Calculated properties

According to TASK, B8 MgTe has a conduction-band effective mass of 0.32 m_e.
According to PET-MAD-S 1.6 (machine-learned potential), Ta₅Zn₃ (space group I4/mcm, #140) (remark: without LO-TO splitting) has a highest Γ-point phonon frequency of 290 cm^-1.
At the HSE06 hybrid DFT level, ZrB₁₂ (space group Fm3̄m, #225) (+2.4% biaxial strain in the (111) plane) (remark: without LO-TO splitting) shows a highest Γ-point phonon frequency of 1080 cm^-1. When unstrained ZrB12 (Fm-3m) is measured, the highest zone-centre phonon is 1090 cm⁻¹ (single crystal, polarised Raman scattering).
At the HSE12 level, NbMoSe₄ (space group Pmmn, #59) shows a density of states within about 0.4 eV of the Fermi energy of 0.320 states/eV per atom.
At the r2SCAN meta-GGA level, In₆AlP₃As₄ (space group R3m, #160) (at 2 GPa) shows a volumetric strain of -2.445 %.
At the HSE06 hybrid DFT level, Na₂LaYS₄ (space group I4̄m2, #119) shows a formation energy of -2.01 eV/atom.
According to rev-vdW-DF2, ordered AuN₂Te₀.₅Se₀.₅ (space group P1̄, #2) (P-1 order with 100% unlike pairs) has a formation energy of 0.02 eV/atom.
At the DFT (PBEsol) level, KFeO₃ (space group Pm3̄m, #221) (spins 120° spiral) shows a total magnetic moment per atom of 0.00 μB/atom.
At the DFT (PBEsol) level, KAg₂AsO₄ (space group I222, #23) shows a bulk modulus B_0 of 59 GPa.
At the TM level, Sn₃Se₄ (space group C2/m, #12) shows a computed band gap of 0.00 eV.
According to SevenNet-l3i5 (machine-learned potential), ThCu₂Sb₂ (space group P3̄m1, #164) (+1.5% biaxial strain in the (0001) plane) has an energy relative to the unstrained structure of 2.317 meV per atom and an avg. in-plane stress (+ = tension) of 1.029 GPa.
At the DFT (PBEsol) level, Cs2ZnCdAs2 (space group P-4m2) shows a volume of 29.2 A^3/atom.
At the r2SCAN meta-GGA level, Cr₃Au₅ (space group Cmmm, #65) (+3% biaxial strain in the (001) plane) (remark: not the ground state) shows a total magnetic moment per atom of 1.61 μB/atom.
At the PET-OMat-S (machine-learned potential) level, HgCd₂SSe₂ (space group Imm2, #44) shows a formation energy of -0.47 eV/atom.
At the PET-OMAD-S (machine-learned potential) level, ordered Rb₁.₅K₀.₅BePb (space group Pm, #6) shows a lowest Γ-point phonon frequency excluding acoustic modes (imaginary reported as negative) of 29.01 cm^-1.
At the r2SCAN+D3(BJ) level, TiMo₃S₆Te₂ (space group P3m1, #156) (+0.8% biaxial strain in the (0001) plane) shows a computed band gap of 0.00 eV.